DFT results

| compound | symmetry | system | method | volume [Å³ per atom] | observed |
|---|---|---|---|---|---|
| Au$_2$HgS$_3$SiTe | Cm | - | r2SCAN+rVV10 | 23.9 | - |
| indium iridium oxide InIrO$_4$ | P2/c | - | DFT (r2SCAN) | 11.8 | - |
| GeHfTe$_3$ | Pnma | - | r2SCANh | 33.5 | - |
| TaNi | R-3m | - | DFT (r2SCAN) | 13.9 | - |
| Rb$_3$S$_3$Sb | P2$_1$3 | - | DFT (r2SCAN) | 34.6 | - |
| cesium zirconium oxide Cs$_2$ZrO$_3$ | Cmcm | - | DFT (r2SCAN) | 21.8 | - |
| thallium beryllium chloride Tl$_2$BeCl$_4$ | Pnma | - | r2SCAN+rVV10 | 25.5 | - |
| zirconium chloride Zr$_2$Cl | P$\bar{3}$m1 | - | DFT (r2SCAN) | 20.9 | - |
| CuFeO3 | C2/m | - | r2SCAN+U | 12.4 | - |
| K3Pd3P2 | R-3m | - | DFT (r2SCAN) | 23.7 | - |
| yttrium aluminum osmium oxide Y$_{24}$Al$_7$OsO$_{48}$ | Cm | - | PBE0 | 13.1 | - |
| O$_{32}$Si$_7$Sr$_{16}$Zr | P1 | NM calculation | r2SCAN0 | 14.2 | - |
| Mo | - | - | DFT (r2SCAN) | 15.7 | volume = 15.59 Å³/atom (diffraction) |
| AlFe$_7$O$_{32}$P$_8$ | P1 | - | r2SCAN+U | 15.9 | - |
| AsTe$_5$Zr$_4$ | C2/m | - | r2SCAN+rVV10 | 27.2 | - |
| Li3PaSe4 | P2/c | - | DFT (r2SCAN) | 22.2 | - |
| intermetallic VNiGa | P4mm | - | DFT (r2SCAN) | 12.7 | - |
| Ag$_2$SiTe$_4$Zn | I$\bar{4}$ | - | HSE06+D3 | 28.4 | - |
| orthorhombic In$_2$Mo$_3$O$_{12}$ | - | - | DFT (r2SCAN) | 18.5 | - |
| Ni2Te4Br | C2/m | - | r2SCAN+rVV10 | 24.6 | - |
| monoclinic O$_2$W | - | - | r2SCAN+U | 11.4 | volume = 11.09 Å³/atom (diffraction) |
| Tl2SnSe4 | Ama2 | - | DFT (r2SCAN) | 33.1 | - |
| Al$_2$MgN$_4$Si | Pmn2$_1$ | - | DFT (r2SCAN) | 10.5 | - |
| YZr4N5 | C2/m | - | DFT (r2SCAN) | 12.5 | - |